First-principles data

Compound  Symmetry  System  Method  Remark  Result  experimental value
CsAlBrF2  Imm2  -  PBE  -  lowest zone-centre optic mode frequency (negative when imaginary) -35.52 cm-1; orientationally averaged electronic relative permittivity εr,∞ 2.505  -
LuScB2S6  R-3  -  PET-OMat-S+D3(BJ) (machine-learned potential)  without LO-TO splitting  highest phonon wavenumber at q = 0 (without LO–TO splitting) 833 cm-1  -
In2NAs  R3m  -1.5% biaxial strain in the (11-20) plane  PBE  -  D(E) averaged from about 0.2 eV below to about 0.2 eV above EF 0.184 states/eV per atom; E_strained − E_unstrained 4.214 meV/atom; half-trace of the in-plane stress tensor (compression negative) -1.913 GPa  -
hcp Re  P63/mmc  -0.75% biaxial strain in the (0001) plane  LDA  -  D(E) averaged from about 0.2 eV below to about 0.2 eV above EF 0.745 states/eV per atom; E_strained − E_unstrained 4.473 meV/atom; half-trace of the in-plane stress tensor (compression negative) -6.370 GPa  -
MgLiP  P-62m  -  PBE  -  B0 59 GPa  -
GeSi3  Fmm2  +1% biaxial strain in the (100) plane  PET-MAD-S 1.6 (machine-learned potential)  -  atomic volume 22.3 Å3/atom  -
rock-salt SrTe  Fm-3m  -  PBEsol  -  Poisson's ratio from the Hill-averaged bulk and shear moduli 0.246; vL (polycrystal) 3.622 km s⁻¹; speed of sound (shear waves, polycrystal) 2.103 km s⁻¹; θD from elastic constants 210.4 K  -
HfZr3O8  P-4m2  +0.75% biaxial strain in the (001) plane  SevenNet-0 (machine-learned potential)  -  atomic volume 11.8 Å3/atom  -
Mg3ZnF8  Cmmm  -  revPBE  -  theoretical direct gap Eg,dir 6.035 eV  -
BaFe2Al9  P6/mmm  -0.5% biaxial strain in the (0001) plane  PET-MAD-S 1.6 (machine-learned potential)  -  E_strained − E_unstrained 0.436 meV/atom; half-trace of the in-plane stress tensor (compression negative) -0.780 GPa  -
TiV2NbO8  Pmmm  -1.6% uniaxial strain along [100]  SevenNet-l3i5 (machine-learned potential)  -  atomic volume 11.0 Å3/atom  -
Sn4SiGe5  Imm2  -1.5% biaxial strain in the (001) plane  r2SCAN  -  atomic volume 26.8 Å3/atom  -
MgTiO3 (magnesium titanium trioxide)  Pm-3m  -  MACE-MPA-0+D3(BJ) (machine-learned potential)  -  vL (polycrystal) 8.723 km s⁻¹; speed of sound (shear waves, polycrystal) 4.539 km s⁻¹; θD from elastic constants 676.4 K  MgTiO3 (R-3): Debye temperature = 687 K (from elastic constants, from the density and sound velocities measured by Liebermann); MgTiO3 (ilmenite structure, R-3): longitudinal speed of sound = 8.38 km/s (polycrystal), transverse speed of sound = 4.49 km/s (polycrystal)
BiSb3Se3Te3  Cm  -  PBE+D3(BJ)  -  enthalpy of formation -0.21 eV per atom  -
SnGeN2  R3m  -  HSE06  -  theoretical direct gap Eg,dir 2.149 eV  -
Cd2SeTe  P3m1  -  Stillinger-Weber (force field)  -  atomic volume 30.7 Å3/atom  -
zincblende SiGe  F-43m  -  GW (G0W0 from PBE)  -  theoretical direct gap Eg,dir 1.903 eV  -
CoNiAl  F-43m  -  SevenNet-l3i5 (machine-learned potential)  -  enthalpy of formation -0.10 eV per atom  -
WTaGeSi3  P4mm  -  SevenNet-l3i5 (machine-learned potential)  -  atomic volume 14.5 Å3/atom  -
Mg2GeSiO6  Cc  +1.2% biaxial strain in the (010) plane  HSE06@PBE  -  theoretical direct gap Eg,dir 5.360 eV  -
Te2SO9  Cmmm  -  PBE  doubtful  D(E) averaged from about 0.4 eV below to about 0.4 eV above EF 0.257 states/eV per atom  -
TaVSe5  Pm  at 1 GPa  PBE  -  magnetization M 0.09 μB per atom  -
SVO4F  Pnma  -  r2SCAN  -  maximum local spin moment 1.870 μ_B  -
cuprostibite (dicopper antimonide)  -  -1.5% uniaxial strain along [110], other dimensions held  PET-OMAD-S (machine-learned potential)  -  E_strained − E_unstrained 1.551 meV/atom; uniaxial stress (tension positive) -2.164 GPa  -